Q: What does PBEsol give for CdPbF$_{6}$ in No. 148 (+1.5% isotropic strain within the (0001) plane)?
A: The volume is 16.6 Å³/atom.

Q: What does PBEsol give for NaLi$_{2}$Zr$_{3}$Rh$_{3}$Sn$_{3}$ in No. 44 (under 3 GPa pressure)?
A: The volume is 16.4 Å³/atom.

Q: What does HSE06+D3 give for LaHTeSe in No. 6?
A: The volume is 27.0 Å³/atom.

Task: estimate the HSE06 result for ordered In$_{0.8}$Ga$_{0.2}$P$_{0.4}$Sb$_{0.6}$ in No. 160.
Answer: volume 29.9 Å³/atom

Task: estimate the LDA result for ordered In$_{0.5}$Ga$_{0.5}$P$_{0.25}$Sb$_{0.75}$ in No. 160.
Answer: volume 28.4 Å³/atom

Task: estimate the PBEsol result for In$_{3}$Ga$_{3}$AlAs$_{7}$ in No. 160.
Answer: volume 25.0 Å³/atom

Q: What does LDA give for K4BeP2 in R-3m?
A: The volume is 29.5 Å³/atom.
In experiments on it, the volume is 32.36 Å³/atom (diffraction).

Q: What does r²SCAN give for Be$_{3}$Zn$_{3}$S$_{4}$Te$_{2}$ in No. 156?
A: The volume is 19.7 Å³/atom.

Q: What does MACE-MPA-0 (machine-learned potential) give for Zr$_{2}$TiSiO$_{8}$ in No. 44?
A: The volume is 11.3 Å³/atom.

Task: estimate the r²SCAN result for CsAgSiC in Ama2.
Answer: volume 37.2 Å³/atom

Q: What does PET-OMAD-S (machine-learned potential) give for MoRh in No. 166?
A: The volume is 14.3 Å³/atom.

Task: estimate the HSE06 result for Mg2Pb3S3Se2 in R-3m.
Answer: volume 24.0 Å³/atom

Task: estimate the r2SCAN+rVV10 result for ordered In$_{0.25}$Ga$_{0.75}$P$_{0.75}$Sb$_{0.25}$ in No. 156.
Answer: volume 23.4 Å³/atom

Task: estimate the PET-OMat-S (machine-learned potential) result for LiYPdSi in No. 216.
Answer: volume 16.8 Å³/atom

Task: estimate the HISS+SOC result for MgHg4STe4 in I-4m2 (at 6 GPa).
Answer: volume 29.1 Å³/atom

Q: What does TM give for NbRuSi in No. 107?
A: The volume is 14.3 Å³/atom.

Task: estimate the PBEsol result for Li$_{3}$Tl in No. 225 (+1% isotropic strain within the (111) plane).
Answer: volume 18.2 Å³/atom
In experiments on unstrained Li3Tl (Fm-3m), the volume is 18.55 Å³/atom (diffraction).

Q: What does r²SCAN give for ordered W$_{0.5}$Mo$_{0.5}$ in No. 227?
A: The volume is 15.8 Å³/atom.

Task: estimate the PET-OMat-S (machine-learned potential) result for ZrWMo2Si8 in P4/mmm.
Answer: volume 14.3 Å³/atom

Task: estimate the r²SCAN result for zincblende cadmium sulfide (-1% uniaxial deformation along [001]).
Answer: volume 25.3 Å³/atom
When unstrained CdS (F-43m) is measured, the volume is 24.81 Å³/atom (diffraction).

Q: What does PBEsol give for ZrCuSn in No. 186 (+1.5% isotropic strain within the (0001) plane)?
A: The volume is 18.6 Å³/atom.

Q: What does PBEsol give for Tl$_{2}$NaInF$_{6}$ in No. 87?
A: The volume is 16.2 Å³/atom.

Q: What does PBEsol give for HfSnO$_{4}$ in No. 65 (-3% isotropic strain within the (001) plane)?
A: The volume is 11.8 Å³/atom.

Q: What does PBEsol give for ordered CaMg$_{1.5}$Cd$_{0.5}$Sb$_{2}$ in No. 8?
A: The volume is 27.8 Å³/atom.

Task: estimate the PBEsol result for BaSr2TiSn2O9 in P3m1.
Answer: volume 13.1 Å³/atom

Task: estimate the r²SCAN result for BaTeBr in No. 71.
Answer: volume 40.1 Å³/atom

Q: What does rVV10 give for W$_{2}$OF$_{8}$ in No. 12 (+2.4% isotropic strain within the (001) plane)?
A: The volume is 16.3 Å³/atom.

Q: What does MS1 give for Ga$_{2}$S$_{2}$Te in No. 109?
A: The volume is 26.7 Å³/atom.

Q: What does r2SCAN+SOC give for ordered Ba$_{0.25}$Sr$_{0.5}$Ca$_{0.25}$Te in No. 10 (+0.5% isotropic strain within the (100) plane)?
A: The volume is 38.3 Å³/atom.

Task: estimate the PBEsol result for LaBi$_{2}$O$_{4}$Br in No. 123.
Answer: volume 18.0 Å³/atom

Task: estimate the r2SCAN+rVV10 result for TiNbZr4Zn6 in I4/mmm.
Answer: volume 17.3 Å³/atom

Task: estimate the HSE06 result for RaSrSeTe in No. 160.
Answer: volume 38.6 Å³/atom